Formula & Symmetry & Case & Functional & Remark & Result & expt. \\
\hline
O3-sodium chromite & - & -2% uniaxial strain along [1-100] & MACE-MPA-0+D3(BJ) (machine-learned potential) & not the ground state & cell volume per atom 10.5 Å3/atom & - \\
SrPbTi2O6 & P4/mmm & at 12 GPa & HSE06 & - & computed band gap 3.19 eV & Pb0.5Sr0.5TiO3 (alloy): optical gap = 3.55 eV (film) \\
CaB2CrO6 & R-3, No. 148 & - & PBE+U & - & maximum atom-resolved spin moment 2.170 μ_B & - \\
Ge2Bi2Te5 & Cm, No. 8 & - & LDA & - & cell volume per atom 31.0 Å3/atom & - \\
Cu2ClBr & P3m1, No. 156 & +1.6% biaxial strain in the (0001) plane, other dimensions held & GFN1-xTB (tight binding) & - & average electron effective mass 0.40 mₑ & - \\
Co4NiSi10 & Immm, No. 71 & - & PBEsol & - & cell volume per atom 12.6 Å3/atom & - \\
AgGaSSe & - & nanosheet, on the lattice of InGaSSe & PBE & doubtful & E_vac − E_F 4.86 eV & - \\
Sc2InN3 & C2/m, No. 12 & +0.8% biaxial strain in the (001) plane & LDA & - & cell volume per atom 11.4 Å3/atom & - \\
8H-silicon carbide & - & started as P63mc (form 1) & PET-OMat-S (machine-learned potential) & - & cell volume per atom 10.5 Å3/atom & volume = 10.34 Å³/atom (8-layer polytype, diffraction) \\
PdMn & P4/mmm, No. 123 & - & PBEsol & not the ground state & electronic DOS in a window of about ±0.2 eV centered on the Fermi energy 0.436 states/eV per atom; average electron speed at the Fermi level 5.480 10⁵ m/s; spin polarization P close to the Fermi level -40.42 %; maximum atom-resolved spin moment 3.873 μ_B; isotropically averaged Drude plasma energy 6.121 eV; free-carrier plasma energy in the ab plane 5.532 eV & PdMn (CuAuI type, P4/mmm): ordered moment = 4.4 μB (for Mn, 298 K, neutron diffraction) \\
Ga2SeS & - & nanosheet, +1% biaxial strain in its plane & r2SCAN & - & average electron effective mass 0.46 mₑ & - \\
WMoSe4 & Pmn2_1, No. 31 & - & PBE+D3(BJ) & - & computed band gap 0.00 eV & Mo0.5W0.5Se2 (monolayer, P63/mmc): optical gap = 1.65 eV (monolayer, 12 K, photoluminescence) \\
SnSiC2 & P-4m2, No. 115 & +0.8% uniaxial strain along [100] & PBE & - & computed smallest valence-to-conduction band gap at the same k-point 1.954 eV & - \\
Co2Pt3Si10 & I4/mmm, No. 139 & - & SevenNet-l3i5 (machine-learned potential) & without LO-TO splitting & ω_max(Γ) 391 cm^-1 & - \\
NiCuAl2 & R3m, No. 160 & - & EAM (force field) & doubtful: it relaxed to a cell whose proportions differ from the given one's by over 8%; without LO-TO splitting & ω_max(Γ) 299 cm^-1 & - \\
Mg2HfSiO6 & R3, No. 146 & - & SevenNet-0 (machine-learned potential) & - & elastic stiffness coefficient c44 69.33 GPa; ν_H 0.274; v_L (polycrystal) 6.834 km/s; polycrystalline shear wave velocity 3.811 km/s; Debye temperature from elastic constants 580.5 K & - \\